C2Cs2Pt [#164], (10-10) plane strained biaxially by -0.75% | GLLB-SC | theoretical smallest direct gap 2.612 eV
Co4Fe3Ge3Ni2 [#164], in the Fe3Co4Ni2Si3 lattice | LDA | net magnetic moment μ 1.05 μB/atom
alpha-B [#166], -0.75% uniaxial strain parallel to [1-100] | r²SCAN (remark: without LO-TO splitting) | highest-frequency Γ mode without LO–TO splitting 1197 cm^-1
SnTe4W [#187] | rev-vdW-DF2 | ΔH_f 0.03 eV atom⁻¹
ordered ZnS0.5Se0.5 [#160] | vdW-DF-C09 | G_H 23.90 GPa | Hill Young's modulus E_H 64.55 GPa | relative energy vs. the P3m1 polymorph -1.86 meV atom⁻¹
AlNaSi [#129] | PBE+D3(BJ) | ΔH_f -0.09 eV atom⁻¹
tetragonal PbTiO3 [P4mm], -1.2% biaxial strain in the (001) plane | GGA-PBEsol | average volume per atom 12.8 Å³ per atom [measured: unstrained PbTiO3 (P4mm): volume 12.66 Å³/atom (90 K, diffraction)]
Al5InSb6 [#157], (10-10) plane strained biaxially by +1.2% | AM05 | directionally averaged hole effective mass (harmonic mean) 0.161 mₑ | E_strain 2.860 meV atom⁻¹ | mean in-plane stress (negative in compression) 1.233 GPa
wurtzite HgTe | PET-OMAD-S (machine-learned potential) | G_H 10.02 GPa | Hill Young's modulus E_H 27.62 GPa | C11 51.76 GPa | C12 35.83 GPa | C13 25.34 GPa | C33 63.81 GPa [measured: HgTe (F-43m): shear modulus 14.7 GPa, Young's modulus 39.4 GPa (290 K, Hill average from single-crystal stiffnesses)]
Sr4HgCdGe2 [R-3m], at 4 GPa | GGA-PBEsol | average volume per atom 26.3 Å³ per atom
Cl2Pb [#136], in the PbBr2 lattice | PBE0@PBE | theoretical E_gap 4.86 eV [measured: Cl2Pb (Pnma): band gap 4.86 eV (probably a direct gap, at an unstated temperature, from optical spectra, on microcrystals embedded in NaCl)]
C2MoTi [#187] | GGA-PBEsol | theoretical E_gap 0.00 eV